Cs2KNa3I6 (space group Cm)
functional: MACE-MPA-0 (machine-learned potential)
B0: 11 GPa

PtGaGe (110) (space group F-43m), 8.4-Å-thick slab
functional: v2-sregTM
E_vac − EF: 4.8 eV

ReB2-type RuB2 (space group P63/mmc)
functional: SevenNet-l3i5 (machine-learned potential)
atomic volume: 9 Å3/atom
lab value: RuB2 (Pmmn): volume = 8.97 Å³/atom (diffraction)

Si4CGe3 (space group P-4m2), substitutional tin on the germanium site (Sn_Ge) (site 1 of 2), 1 out of 12
functional: HSE06 hybrid DFT
DOS within ~0.4 eV of EF: 0.040 states/eV per atom

FeB-type titanium monosilicide, substitutional magnesium on the silicon site (Mg_Si), 25% Mg-doped
functional: r2SCAN meta-GGA
unit-cell edge length a: 6.721 Å
lattice parameter b: 3.687 Å
lattice parameter c: 5.110 Å
mean dopant–neighbour distance over the 9 closest atoms: 2.710 Å
relative change in mean atomic volume: 7.381 %

Pd3Se2 (space group R32), neutral selenium monovacancy (V_Se), 45 atoms per supercell
functional: HISS
DOS within ~0.4 eV of EF: 0.338 states/eV per atom

Ti2NbRuAl4 (space group Pmmm)
functional: r2SCAN meta-GGA
DOS within ~0.4 eV of EF: 0.605 states/eV per atom

MgMoO4 (space group P4/nbm)
functional: WC
formation energy from the elements: -2.4 eV per atom
lab value: MgMoO4 (C2/m): formation enthalpy = -329.9 kcal/mol (298 K)

TaWAu (space group P4/nmm)
functional: EAM (force field)
remark: doubtful: it relaxed to a cell whose proportions differ from the given one's by over 8%
atomic volume: 17 Å3/atom

O1-nickel dioxide (space group P-3m1), substitutional bromine on the oxygen site (Br_O), 16.7% Br-doped
functional: PBEsol0
calculated HOMO-LUMO energy gap ΔEHL: 0.000 eV
total spin moment ms of the cell: 1 μ_B
max. atomic spin moment ms: 0.555 μ_B

CaRuNiSi2 (100) (space group I-4m2), 7.9-Å-thick slab
functional: BEEF-vdW
DOS within ~0.2 eV of EF: 0.492 states/eV per atom

In2GaAlN4 (space group Amm2), neutral indium monovacancy (V_In), 32 atoms per supercell
functional: r2SCAN meta-GGA
total spin moment ms of the cell: 3 μ_B
max. atomic spin moment ms: 0.651 μ_B

MgHf2Pt4Zn (10-10) (space group R-3m), 6.5-Å-thick slab
functional: r2SCAN meta-GGA
E_vac − EF: 3.9 eV

Cr8Ru5, (10-11) thin film, ≈8 Å thick, Cr → Fe substitution at the outermost Cr sites
functional: r2SCAN meta-GGA
remark: doubtful
E_vac − EF: 4.4 eV

RuCoAl2 (space group Pmm2), neutral antisite ruthenium on the cobalt sublattice (Ru_Co) (next to 8 Al, 4 Co and 2 Ru), 24 atoms per supercell
functional: r2SCAN meta-GGA
DOS within ~0.4 eV of EF: 0.551 states/eV per atom

PtTe (space group R-3m), substitutional tin on the platinum site (Sn_Pt), 25% Sn-doped
functional: HSE06+D3(BJ)
DOS within ~0.4 eV of EF: 0.435 states/eV per atom

Zr6MoWN12 (space group Cm)
functional: DFT (PBEsol)
atomic volume: 12 Å3/atom

D022 VAl3 (space group I4/mmm), Si substituting for V, 1 in 9
functional: DFT (PBEsol)
substitution energy: 2.9 eV

RuC2 (space group Pmmn)
functional: HSE06 hybrid DFT
B0: 248 GPa

LiCa2NSe (space group P4/mmm), neutral xenon interstitial (Xe_i), 40-atom supercell, referenced to the pure elements
functional: DFT (PBEsol)
ΔEf: 5.6 eV

Mg4In3 (001) (space group Immm), 11.1-Å-thick slab
functional: DFT (PBEsol)
E_surf: 0.8 J/m²

HgPo (mercury polonide) (space group P3121), (10-10) facet, 13.3-Å-thick slab
functional: rev-vdW-DF2
E_vac − E_CBM: 4.4 eV

Nb3W5 (space group Im-3m)
functional: HSE06 hybrid DFT
DOS within ~0.4 eV of EF: 0.440 states/eV per atom

HfSn3O8 (space group P2), F substituting for O (site 4 of 4), 1 in 16
functional: SevenNet-l3i5 (machine-learned potential)
substitution energy: -0.1 eV

Y4SiSbTe2 (space group P2/m), P substituting for Te (site 2 of 2), 25% P
functional: MGGAC
DOS within ~0.4 eV of EF: 0.175 states/eV per atom

MgAg2GeS4 (space group I-4), (100) surface, 14.1 Å film
functional: HSE06 hybrid DFT
E_surf: 0.6 J/m²

PdAl3 (space group Pnma), neutral aluminum monovacancy (V_Al) (site 2 of 2), 32-atom host supercell, Pd-rich regime
functional: r2SCAN meta-GGA
remark: doubtful
ΔEf: 0.7 eV

Au5Ag2 (space group P-1), neutral silver monovacancy (V_Ag), 28-atom host supercell, Ag-rich regime
functional: GAM
remark: doubtful: it includes the strain energy of another functional's geometry
ΔEf: 0.5 eV

La6Ir2CoAu (space group R3), Ru substituting for Ir (next to 1 Au and 6 La), 1 in 6
functional: r2SCAN meta-GGA
substitution energy: 1.2 eV

ThCr2Si2-type BaRu2As2
functional: optB88-vdW
DOS within ~0.4 eV of EF: 0.419 states/eV per atom

LaLuSc2O6 (space group Imm2)
functional: HSE06 hybrid DFT
calculated largest energy gap near the Fermi level: 5.513 eV
calculated HOMO-LUMO energy gap ΔEHL: 5.513 eV

scheelite-type calcium molybdate (space group I41/a), substitutional gallium on the molybdenum site (Ga_Mo), 1 out of 4
functional: optB88-vdW
total spin moment ms of the cell: 3 μ_B
max. atomic spin moment ms: 0.641 μ_B